{"formula": "BiRuO4", "sg": "Pc", "xc": "DFT (r2SCAN)", "zz component of the Bi electric-field-gradient tensor in its principal axis system [×10²¹ V/m²]": 31.8, "asymmetry parameter η of the Bi EFG tensor": 0.17, "absolute value of the nuclear quadrupole coupling constant of bismuth [MHz]": 325, "highest NQR transition frequency for Bi [MHz]": 54.0, "zz component of the Ru electric-field-gradient tensor in its principal axis system [×10²¹ V/m²]": -11.6, "asymmetry parameter η of the Ru EFG tensor": 0.03}
{"formula": "triclinic AsF6I3", "sg": "P-1, triclinic", "xc": "r2SCAN+rVV10", "volume per atom [A^3/atom]": 22.1, "experiment": "volume = 24.08 Å³/atom (diffraction)"}
{"formula": "orthorhombic Al2BiO8Sb", "sg": "Cmmm, orthorhombic", "xc": "DFT (r2SCAN)", "average Bi Bader charge [e]": 2.68, "average Al Bader charge [e]": 2.60, "average Sb Bader charge [e]": 3.12, "average O Bader charge [e]": -1.37}
{"formula": "orthorhombic BaGa2Sb2", "sg": "Pnma, orthorhombic", "xc": "r2SCAN+rVV10", "band center ε_5s − E_VBM of occupied Sb states [eV]": -9.15, "antimony 5p occupation number per atom": 3.8, "band center ε_5p − E_VBM of occupied Sb states [eV]": -2.46}